Within r2SCAN+rVV10 shifted to the HSE06 gap, Sr₂Cs₂AsP [P4mm, #99] is found to have a refractive index at 589 nm (across c) of 2.81 and a refractive index at 589 nm (along c) of 2.79.

Within r2SCAN+rVV10 shifted to the HSE06 gap, RbNaHg2Br6 [R-3] is found to have a refractive index at 589 nm (across c) of 1.94 and a refractive index at 589 nm (along c) of 1.90.

Within r2SCAN shifted to the HSE06 gap, Ti₂LiNa₃O₆ [C2/m, #12] is found to have a refractive index at 589 nm (perpendicular to the ab plane) of 1.93, a refractive index at 589 nm (along b) of 2.07 and a refractive index at 589 nm (along a) of 2.08.

Within r2SCAN+U+rVV10 shifted to the HSE06 gap, FeMnKCl₆ [P312, #149] is found to have a refractive index at 589 nm (across c) of 1.99 and a refractive index at 589 nm (along c) of 1.85.

Fe₃YBa₄O₁₂ [P1̄, #2] was studied in r2SCAN+U shifted to the HSE06 gap, where its refractive index at 589 nm (at 45° from b) equals 2.44, its refractive index at 589 nm (at 12° from a) equals 2.46 and its refractive index at 589 nm (at 3° from c) equals 2.91.

Within r2SCAN+rVV10 shifted to the HSE06 gap, K4Os2OCl10 [I4/mmm] is found to have a refractive index at 589 nm (across c) of 1.95 and a refractive index at 589 nm (along c) of 6.88.

BiRh₂Ti₂Sb [Pm, #6] was studied in r2SCAN shifted to the HSE06 gap, where its refractive index at 589 nm (along b) equals 5.80, its refractive index at 589 nm (nearly perpendicular to the bc plane) equals 5.82 and its refractive index at 589 nm (at 5° from c) equals 5.84.

Within r2SCAN+rVV10 shifted to the HSE06 gap, C₇H₉ClN₄O₂ [P1̄, #2] is found to have a refractive index at 589 nm (at 36° from b) of 1.54, a refractive index at 589 nm (at 39° from a) of 1.92 and a refractive index at 589 nm (at 32° from c) of 2.42.

Within r2SCAN shifted to the HSE06 gap + spin-orbit coupling, KPaN2 [R-3m] is found to have a refractive index at 589 nm (across c) of 2.61 and a refractive index at 589 nm (along c) of 2.17.

Within r2SCAN+U shifted to the HSE06 gap, CoBa₃O₅ [I4/mcm, #140] is found to have a refractive index at 589 nm (across c) of 2.24 and a refractive index at 589 nm (along c) of 2.35.

PbLi₂GeBr₆ [R3, #146] was studied in r2SCAN+rVV10 shifted to the HSE06 gap, where its refractive index at 589 nm (across c) equals 2.26 and its refractive index at 589 nm (along c) equals 2.23.

OsFeBa₂O₆ [R3̄m, #166] was studied in r2SCAN+U shifted to the HSE06 gap, where its refractive index at 589 nm (across c) equals 2.48 and its refractive index at 589 nm (along c) equals 2.61.

Cm(OH)₂F [P2₁/m, #11] was studied in r2SCAN shifted to the HSE06 gap, where its refractive index at 589 nm (at 7° from a) equals 1.75, its refractive index at 589 nm (nearly perpendicular to the ab plane) equals 1.75 and its refractive index at 589 nm (at 3° from b) equals 1.76.

Within r2SCAN shifted to the HSE06 gap + spin-orbit coupling, Pb₂CsF₅ [I4/mmm, #139] is found to have a refractive index at 589 nm (across c) of 1.90 and a refractive index at 589 nm (along c) of 1.81.

AcLaNa₂Te₄ [P2/m, #10] was studied in r2SCAN+rVV10 shifted to the HSE06 gap, where its refractive index at 589 nm (perpendicular to the bc plane) equals 2.72, its refractive index at 589 nm (along b) equals 2.90 and its refractive index at 589 nm (along c) equals 2.90.

Within r2SCAN+U shifted to the HSE06 gap, CrFeLi₂O₄ [P1̄, #2] is found to have a refractive index at 589 nm (perpendicular to the bc plane) of 2.00, a refractive index at 589 nm (at 28° from c) of 2.23 and a refractive index at 589 nm (at 39° from b) of 2.24.

Within r2SCAN+rVV10 shifted to the HSE06 gap, CsAsCl₄ [P2₁, #4] is found to have a refractive index at 589 nm (at 24° from c) of 1.79, a refractive index at 589 nm (along b) of 1.89 and a refractive index at 589 nm (at 34° from a) of 2.04.

Within r2SCAN shifted to the HSE06 gap, MnLa₂BaS₅ [I4/mcm, #140] is found to have a refractive index at 589 nm (across c) of 2.73 and a refractive index at 589 nm (along c) of 2.77.

Ra2Ca2Bi2O [I4/mmm] was studied in r2SCAN shifted to the HSE06 gap + spin-orbit coupling, where its refractive index at 589 nm (across c) equals 3.48 and its refractive index at 589 nm (along c) equals 3.89.

Within r2SCAN+rVV10 shifted to the HSE06 gap, Mg₂KRbAs₂ [P4mm, #99] is found to have a refractive index at 589 nm (across c) of 2.93 and a refractive index at 589 nm (along c) of 2.81.

BaGd2Si3O10 [P21/m] was studied in r2SCAN shifted to the HSE06 gap, where its refractive index at 589 nm (along b) equals 1.72, its refractive index at 589 nm (at 42° from c) equals 1.74 and its refractive index at 589 nm (at 26° from a) equals 1.75.

potassium tetrachromate (K₂Cr₄O₁₃) [Pc, #7] was studied in r2SCAN shifted to the HSE06 gap, where its refractive index at 589 nm (along b) equals 2.04, its refractive index at 589 nm (at 17° from a) equals 2.05 and its refractive index at 589 nm (at 20° from c) equals 2.11.

C5H5CuN3O5 [Pnma] was studied in r2SCAN+rVV10 shifted to the HSE06 gap, where its refractive index at 589 nm (along a) equals 1.69, its refractive index at 589 nm (along b) equals 1.73 and its refractive index at 589 nm (along c) equals 1.86.

Within r2SCAN shifted to the HSE06 gap, Ca₂LiIO₆ [R3̄, #148] is found to have a refractive index at 589 nm (across c) of 1.86 and a refractive index at 589 nm (along c) of 1.85.

V₆BaO₁₁ [Cmcm, #63] was studied in r2SCAN+U shifted to the HSE06 gap, where its refractive index at 589 nm (along a) equals 2.68, its refractive index at 589 nm (along b) equals 2.45 and its refractive index at 589 nm (along c) equals 2.85.

Within r2SCAN+U shifted to the HSE06 gap, MnCaO₂ [Pmmn, #59] is found to have a refractive index at 589 nm (along a) of 1.98, a refractive index at 589 nm (along b) of 2.00 and a refractive index at 589 nm (along c) of 1.97.

chursinite (Hg₃AsO₄) was studied in r2SCAN shifted to the HSE06 gap, where its refractive index at 589 nm (along a) equals 2.33, its refractive index at 589 nm (along b) equals 2.49 and its refractive index at 589 nm (perpendicular to the ab plane) equals 2.52.

CoCO3 [R-3c] was studied in r2SCAN+U shifted to the HSE06 gap, where its refractive index at 589 nm (across c) equals 1.90 and its refractive index at 589 nm (along c) equals 1.67. Experimentally, CoCO3 (R-3c) has a refractive index of 1.855 (calcite type, at 589 nm, in the basal plane) and a refractive index of 1.6 (at 589 nm, along c).

Within r2SCAN+rVV10 shifted to the HSE06 gap, TlRuCl6 [C2/c] is found to have a refractive index at 589 nm (nearly perpendicular to the bc plane) of 2.11, a refractive index at 589 nm (along b) of 2.40 and a refractive index at 589 nm (at 4° from c) of 2.43.

YAg₂RbCl₆ [R3, #146] was studied in r2SCAN+rVV10 shifted to the HSE06 gap, where its refractive index at 589 nm (across c) equals 1.82 and its refractive index at 589 nm (along c) equals 1.83.

Within r2SCAN shifted to the HSE06 gap, V₃Nb₂Cu₁₅Se₂₀ [P4̄2m, #111] is found to have a refractive index at 589 nm (across c) of 3.38 and a refractive index at 589 nm (along c) of 3.35.

HfPbLi₂F₈ [I4̄, #82] was studied in r2SCAN shifted to the HSE06 gap, where its refractive index at 589 nm (across c) equals 1.62 and its refractive index at 589 nm (along c) equals 1.63.